DFT results

At the SevenNet-l3i5 (machine-learned potential) level, MnMoRh2 (P4/mmm) (remark: not the ground state) shows a ΔH_f of -0.15 eV atom⁻¹.
At the HSE12 level, HfFeAl5 intermetallic (P4/mmm, No. 123) (10 GPa) shows a calculated energy gap of 0.00 eV.
According to HSE06, ScAuSn intermetallic (P-6m2, No. 187) (remark: doubtful: it includes the strain energy of another functional's geometry) has a total energy with respect to the P-62m structure of 10.41 meV atom⁻¹.
According to SevenNet-0 (machine-learned potential), TiAlCu3 intermetallic (R-3m, No. 166) (R-3m-type order, 57% pairs of dissimilar atoms) (remark: doubtful: a label or description may not fit the structure that was computed) has an energy difference ΔE with respect to the R3m arrangement having 57% dissimilar-atom pairs of 7.763 meV atom⁻¹.
At the r²SCAN level, zircon-type ScPO4 (uniaxial strain ε = +2.4% along [100]) shows a unit cell dimension c of 5.766 Å, a calculated density of 3.624 g/cm^3, a mean distance to the closest neighbouring atom of 1.641 Å, a shortest Sc–X distance (X in the first shell) of 2.162 Å, a largest Sc–ligand distance in the first coordination shell of 2.258 Å and a strain averaged over the two transverse directions of -0.337 %. Experiment gives unstrained ScPO4 (tetragonal, I41/amd) a = 6.578, c = 5.79 Å and a density of 3.7 g/cm³.
At the HISS level, NiGeF4 (C2/c, No. 15) (3 GPa) shows a calculated energy gap of 5.35 eV.
According to HISS, BaCdIrZn6 intermetallic (P3m1, No. 156) has an average volume per atom of 19.2 Å^3/atom.
According to PBEsol, TaRh6Al5 intermetallic (Cmmm, No. 65) has a min. optical phonon freq. at Γ (imag. as negative) of 114.1 cm-1.
At the LDA level, Hf4CAs (I41md, No. 109) shows a near-Fermi-level density of states (DOS, window half-width ≈ 0.4 eV) of 0.462 states/eV per atom.
At the PBEsol level, Sr4Al2C (I41/amd) (on the lattice of Sr4In2C) shows a near-Fermi-level density of states (DOS, window half-width ≈ 0.4 eV) of 0.914 states/eV per atom.
At the PBEsol level, Li2InScSSe3 (P1) shows an average volume per atom of 25.0 Å^3/atom.
According to r²SCAN, Fe5Co4Si3 (iron cobalt silicide) (Imm2, No. 44) has a lattice constant a of 3.938 Å, a unit-cell parameter b of 11.82 Å, a unit cell dimension c of 5.570 Å, a calculated density of 7.673 g/cm^3 and a mean distance to the closest neighbouring atom of 2.404 Å.
According to r²SCAN, RuC (ruthenium carbide) (Immm, No. 71) has a near-Fermi-level density of states (DOS, window half-width ≈ 0.2 eV) of 0.431 states/eV per atom and a Fermi-surface average of v_F of 4.877 10⁵ m/s.
At the HSE06 level, YLuN2 (yttrium lutetium nitride) (P-3m1, No. 164) (+2.4% (0001) biaxial strain, out-of-plane dimension fixed) shows a calculated minimum direct band gap of 1.681 eV, an energy relative to the unstrained structure of 22.14 meV atom⁻¹ and a direction-averaged in-plane stress σ_ip (positive for tension) of 9.791 GPa.
At the TPSSh level, Ca4AsS2Cl (I4/mmm, No. 139) shows a calculated minimum direct band gap of 2.115 eV.
At the PBEsol+U+SOC level, InMgTiCl6 (P312) shows a net magnetization of 0.11 μ_B/atom.
According to HISS, CoPtNi2Si4 (cobalt platinum nickel silicide) (I4mm, No. 107) (+2.4% (001) biaxial strain, out-of-plane dimension fixed) has a near-Fermi-level density of states (DOS, window half-width ≈ 0.2 eV) of 0.179 states/eV per atom, an energy relative to the unstrained structure of 18.96 meV atom⁻¹ and a direction-averaged in-plane stress σ_ip (positive for tension) of 10.36 GPa.
At the PET-OMat-S (machine-learned potential) level, CaAgBi intermetallic (P4/nmm, No. 129) shows an average volume per atom of 27.6 Å^3/atom.
At the PBEsol level, SrCrO4 (strontium chromium oxide) (Pnma, No. 62) (at the lattice parameters of BaCrO4) shows a calculated energy gap of 2.58 eV. In the lab, unstrained SrCrO4 (P21/c) shows a band gap of 2.44 eV (powder, UV-visible diffuse reflectance).
According to GW (G0W0 from r²SCAN), Li2PbF6 (P321) has a calculated minimum direct band gap of 6.785 eV.
According to LC-ωPBE, Sr3AsClBr2 (P4/mmm, No. 123) ((001) biaxial strain, ε = +0.5%) has a calculated energy gap of 7.11 eV.
At the LDA level, C13H17I2N5O2Pt (P-1, No. 2) shows a calculated energy gap of 1.78 eV.
At the PBEsol level, Cu2HgIn2S5 (copper mercury indium sulfide) (Cm, No. 8) shows a ΔH_f of -0.46 eV atom⁻¹.
According to SCAN, W2MoCo2Si4 (tungsten molybdenum cobalt silicide) (P3m1, No. 156) has a near-Fermi-level density of states (DOS, window half-width ≈ 0.2 eV) of 0.295 states/eV per atom.